Simulation summary

Ba3La2Sc5O13 (#123) by DFT (r2SCAN) → net magnetization 0.00 Bohr magnetons per atom
Zr5W3Re4Si6 (#38) by DFT (r2SCAN) → heat of formation -0.66 eV atom⁻¹
La12Ta3ReO28 (#6) by r²SCANh → V/N 15.0 Å³ per atom
Eu3Al2Si3O12 (Ia-3d) by hybrid DFT (HSE06) → calculated E_g (direct) 1.32 eV
Ba2SrH4Cl2 (I4/mmm) by DFT (r2SCAN) → heat of formation -1.45 eV atom⁻¹
LiRh3Au4In8 (#221) by DFT (r2SCAN) → heat of formation -0.25 eV atom⁻¹
(0001) PdBi3 surface (#166), sites: 1 by RPA, on RPBE's structures → adsorption energy ΔE_ads of O at the random-phase approximation (RPA) level 1.79 eV
CaPt8Cu18Ag4Zn (#123) by DFT (r2SCAN) → B_0 162 GPa
Ba3Ge2Si2Se (#62) by hybrid DFT (HSE06) → calculated electronic band gap 1.70 eV
LaSi2 (P4332), (110) surface by DFT (r2SCAN) → surface energy 0.61 J/m²
(10-10) Ag2HfO3 surface (#157) by DFT (r2SCAN) → surface energy 1.43 J/m²
BiMg3Al5Te9 (Pm) by r²SCAN+rVV10 → net magnetization 0.00 Bohr magnetons per atom
CoNi2 (Cmcm) by DFT (r2SCAN) → net magnetization 1.10 Bohr magnetons per atom
CsGaOF2 (#57) by DFT (r2SCAN) → elastic shear modulus 10 GPa, E 26 GPa
plattnerite (PbO2) by r²SCAN+U → V/N 14.1 Å³ per atom; vs measured: volume = 13.88 Å³/atom (diffraction)
(02-21) Mo24Se31 surface (#146) by RPBE → DFT-RPBE adsorption energy E_ad of molecularly adsorbed NH3 -0.95 eV
Bi3GeVMoO12 (Cc) by DFT (r2SCAN) → V/N 13.1 Å³ per atom
MgAl2V3O8 (#166) by DFT (r2SCAN) → V/N 9.9 Å³ per atom
(10-10) Pb3Zr2TiO9 surface (#156) by r²SCAN+rVV10 (remark: from the mean of two faces 0.9 eV apart) → EA (semi-local DFT) 2.91 eV, semilocal IP 6.11 eV
Li4NH (I41/a), (101) surface by DFT (r2SCAN) → surface energy 0.71 J/m²
Cu2BeSiTe4 (#121) by DFT (r2SCAN) → electronic dielectric permittivity ε_el (r2SCAN meta-GGA) 10.75
CuScS2 (#156) by DFT (r2SCAN) → elastic shear modulus 41 GPa, E 107 GPa
LaNb2O6 (#12) by DFT (r2SCAN) → density 5.45 g/cm³, decomposition energy (negative if stable) 70 meV per atom, E_coh 6.90 eV atom⁻¹, density of states at the Fermi level 0.08 per eV per atom
CaAcGe3 (Cmcm), (170) surface by DFT (r2SCAN) → surface energy 0.67 J/m²
CrRu11AlGe11 (#143) by DFT (r2SCAN) (remark: the magnetic order is undecided) → maximum local moment m_max 2.83 μ_B, μ_0M 0.10 T, energy gain of the FM state over the most stable alternative spin configuration -3 meV per magnetic atom
BaAg2GeS4 (#121), face: (0 0 1) by DFT (r2SCAN) → surface energy γ of the (001) face with its energetically favored termination 0.35 J/m²
Mg7Cd8Zn16SnTe32 (#1) by HSEsol → heat of formation -0.63 eV atom⁻¹
Ti5Hg3B4CN (#156) by DFT (r2SCAN) → density 8.63 g/cm³, decomposition energy (negative if stable) 40 meV per atom, E_coh 5.34 eV atom⁻¹, density of states at the Fermi level 0.38 per eV per atom
TiSnBO3N (#143) by DFT (r2SCAN) → heat of formation -2.21 eV atom⁻¹
Rb2V3O8 (P4bm) by r²SCAN+U → density 3.31 g/cm³, decomposition energy (negative if stable) 10 meV per atom
Ni5Al6 (#71) by DFT (r2SCAN) → density 5.50 g/cm³, decomposition energy (negative if stable) 24 meV per atom, E_coh 4.71 eV atom⁻¹, density of states at the Fermi level 0.41 per eV per atom
TaNbSb (#129) by DFT (r2SCAN) → average surface energy γ_avg of the Wulff particle 0.33 J/m², percentage of total facet area from the dominant form in the equilibrium morphology 83 %, equilibrium crystal shape (ECS) flatness 9.35, elongation ratio of the Wulff shape 1, equilibrium morphology sphericity 0.46